First-principles data

| Compound | Symmetry | Case | Theory | Remark | Result | experiment |
|---|---|---|---|---|---|---|
| trigonal selenium | - | neutral nitrogen interstitial (N_{i}), 27-atom cell, from the pure elements | r2SCAN+D3(BJ)-ATM | doubtful: it relaxed to a cell whose proportions differ from the given one's by over 8% | formation energy 2.82 eV | - |
| trinickel disulfide | R32 | under -3% of biaxial strain in the (0001) plane | LDA | - | near-Fermi-level density of states (DOS, window half-width ≈ 0.4 eV) 0.417 states/eV per atom | - |
| ordered GaTe0.5Se0.5 | P3m1 | 2D form, 4 layers | PBEsol+D3(BJ) | doubtful | ionization energy 4.25 eV | - |
| hcp cobalt | - | - | PBEsol | - | V/N 10.4 A^3/atom | volume = 11.08 Å³/atom (diffraction) |
| CoNiAl2 | P4/mmm | (110) slab, 8.2 Å film | PBEsol | - | net magnetization 0.05 μB/atom | - |
| MgSiTe3 | R3m | Al substituting for Si, 1 in 7 | rVV10 | - | near-Fermi-level density of states (DOS, window half-width ≈ 0.4 eV) 0.542 states/eV per atom | - |
| MoSi2-type Ti2Zn | I4/mmm | (001) surface, 5.4 Å film | r²SCAN | doubtful: it includes the strain energy of another functional's geometry | E_surf 2.68 J/m2 | - |
| yttrium disilicide | P6/mmm | - | PBEsol | - | lattice parameter a 4.077 Å; unit-cell parameter c 3.883 Å | a = 3.83, c = 4.14 Å (diffraction) |
| rhombohedral cadmium metastannate | - | (11-20) slab, 5.5 Å film | r²SCAN | - | ionization energy 6.87 eV | - |
| Mg3Zn3S5Se | P3m1 | - | r²SCAN | - | lattice parameter a 3.935 Å; unit-cell parameter c 19.30 Å | - |
| LiAgNb2N3F3 | C2 | - | PBE | - | V/N 13.4 A^3/atom | - |
| ordered Ga0.5Al0.5N | P3m1 | silicon substituting for nitrogen (Si_{N}) (site 1 of 6), 16.7% Si | PBE | - | calculated energy gap between occupied and unoccupied states 0.000 eV | - |
| LiFeP | P4/nmm | Ni substituting for Fe, 1 in 8 | PBEsol | - | energy of substitution -0.28 eV | - |
| MnReGe2 | P21 | (001) slab, 14.4 Å film | PBEsol | - | E_vac − E_F 4.63 eV | - |
| praseodymium | P63/mmc | - | MACE-MPA-0 (machine-learned potential) | - | V/N 36.7 A^3/atom | Pr (Fm-3m): volume = 34.37 Å³/atom (diffraction) |
| MoTaS2Se2 | P-6m2 | neutral Ta-on-Mo antisite, 24-atom cell, from the pure elements | PET-OMat-S (machine-learned potential) | doubtful: it includes the strain energy of another functional's geometry | formation energy -0.24 eV | - |
| Y2Ni2Ge | Immm | (100) slab, 4.1 Å film | r²SCAN | - | mean distance to the closest neighbouring atom 2.481 Å; z_max − z_min of the slab's atomic positions 2.585 Å; shortest interatomic distance d_min 2.267 Å | - |
| ordered MoSSe0.5Te0.5 | P3m1 | neutral sulfur-on-selenium antisite (S_{Se}), under -3% of biaxial strain in the (0001) plane, 24-atom cell, from the pure elements | SevenNet-0+D3(BJ) (machine-learned potential) | - | formation energy -0.55 eV | - |
| L21 TiCo2Mn | - | (110) slab, 8.3 Å film | PBE | doubtful | mean distance to the closest neighbouring atom 2.462 Å; z_max − z_min of the slab's atomic positions 6.334 Å; shortest interatomic distance d_min 2.391 Å | - |
| W2MoS6 | Cm | 2D form, 3 layers | PBE+D3(BJ) | - | cleavage energy E_cl 0.57 J/m2 | - |
| ordered Hf0.6Zr0.4N | C2/m | neutral nitrogen interstitial (N_{i}), 30-atom cell | revPBE | - | near-Fermi-level density of states (DOS, window half-width ≈ 0.4 eV) 0.264 states/eV per atom | - |
| vanadium carbide | P-6m2 | (11-20) slab, 5.6 Å film | r²SCAN | doubtful | E_vac − E_F 4.08 eV | VC (Fm-3m): work function = 3.85 eV (298 K) |
| Pb3Se2Te | Immm | (100) slab, 8.9 Å film | PBE | - | ionization energy 4.60 eV | - |
| C49 zirconium disilicide | - | (001) slab, 3.7 Å film | PBEsol | doubtful | near-Fermi-level density of states (DOS, window half-width ≈ 0.2 eV) 0.591 states/eV per atom | - |
| SrPdCdGa2 | P4/nmm | - | PET-OMat-S (machine-learned potential) | - | V/N 22.5 A^3/atom | - |
| ordered CdS0.2Se0.4Te0.4 | R3m | (11-20) slab, 8.9 Å film | PBE | - | electron affinity χ 4.24 eV | - |
| Bi3Sb3Se5S4 | - | 2D form | PBE+D3(BJ) | - | average electron effective mass 0.14 m_e | - |
| manganese ditelluride | Pa-3 | (001) slab, 6.4 Å film | PBE | - | near-Fermi-level density of states (DOS, window half-width ≈ 0.2 eV) 0.833 states/eV per atom; electron spin polarization in an energy window around E_F -4.94 %; maximum site-projected spin moment 3.641 Bohr magnetons | - |
| demicheleite-(I) (bismuth sulfoiodide) | Pnma | (010) slab, 8.4 Å film | r²SCAN | - | E_surf 0.26 J/m2 | - |
| HfSTe | P3m1 | neutral missing hafnium atom (v_{Hf}), 27-atom cell | LDA | - | near-Fermi-level density of states (DOS, window half-width ≈ 0.4 eV) 0.283 states/eV per atom | - |
| ordered Hf0.5Zr0.5S2 | P21/m | (010) slab, 7.5 Å film | PBEsol | - | mean distance to the closest neighbouring atom 2.429 Å; z_max − z_min of the slab's atomic positions 6.678 Å; shortest interatomic distance d_min 2.366 Å | - |
| Mo2ReS5Se | - | 2D form | PBEsol | doubtful | near-Fermi-level density of states (DOS, window half-width ≈ 0.4 eV) 0.370 states/eV per atom | - |